formula; space group; case; method; remark; result; experiment
Ta₂VC₃; No. 71; -; GGA-PBEsol; without LO-TO splitting; highest optical phonon frequency at Γ 708 cm⁻¹; -
ordered Ta₀.₅Nb₀.₅P; No. 8; -; r2SCAN meta-GGA; -; calculated bandgap energy 0.0 eV; -
Y2ScAlN4; I4/mmm; -; GGA-PBE; -; "density 4.982 g/cm³; ⟨d_NN⟩ 2.277 Å; a-axis length 4.698 Å; c lattice constant 9.236 Å; Sc–neighbour distance averaged over the 6 closest atoms 2.369 Å; Al–neighbour distance averaged over the 6 closest atoms 2.302 Å"; -
ordered In₀.₂₅Ga₀.₇₅Te₀.₁₂₅Se₀.₈₇₅; No. 156; tin-on-gallium substitution (site 2 of 6), 5.56% Sn-doped; PBE+D3(BJ); -; "calculated largest gap near E_F 0.364 eV; calculated ε(lowest unoccupied) − ε(highest occupied) 0.000 eV"; -
Fe₃Co₂Ni; No. 65; (100) slab, film 3.9 angstroms in thickness; GGA-PBE; -; surface energy σ 2.1 J/m^2; -
ordered W₀.₅Mo₀.₅Se₂; No. 164; bromine-on-selenium substitution (site 2 of 4), 1 in every 24 substituted; PBE+D3(BJ); -; "a-axis length 3.278 Å; c lattice constant 25.54 Å; mean dopant-site bond length (CN = 3) 2.616 Å; per-atom volume change ΔV/V_0 0.001 %"; -
Ga₆P₂NAs₃; No. 157; -; GGA-PBEsol; doubtful: it includes the strain energy of another functional's geometry; formation energy from the elements -0.3 eV/atom; -
SnSiO4; Pmn21; -; RPBE; doubtful: it includes the strain energy of another functional's geometry; formation energy from the elements -1.8 eV/atom; -
β-InSe; P63/mmc; sheet, 1 layer; DFT-LDA; -; electron affinity 4.5 eV; InSe (layered, R3m): electron affinity 4.45 eV (few layers)
zinc metasilicate (ZnSiO₃); No. 44; -; RPBE; -; "calculated largest gap near E_F 2.704 eV; calculated ε(lowest unoccupied) − ε(highest occupied) 2.704 eV"; -
BeSO4; I-4; neutral Be vacancy, 30-atom cell, from the pure elements; SevenNet-l3i5 (machine-learned potential); -; E_f 9.2 eV; -
FePtNi; No. 156; -; EAM (force field); -; B_0 170 GPa; -
GeAsSe; -; atomically thin sheet; PBE+D3(BJ); -; electron affinity 3.6 eV; -
Ge₂C₃; No. 160; atomically thin sheet, thickness 1 layer; DFT-LDA; doubtful; vacuum work function 4.9 eV; -
WN; P63mc; (10-10) surface, 7.5 Å film; GGA-PBEsol; -; "⟨d_NN⟩ 1.968 Å; slab thickness between the outermost nuclei 5.918 Å; shortest interatomic distance 1.914 Å"; -
CoCuSn₂; No. 164; (101̄0) slab, film 13.8 angstroms in thickness; GGA-PBE; -; DOS near E_F (about ±0.2 eV) 0.686 states/eV per atom; -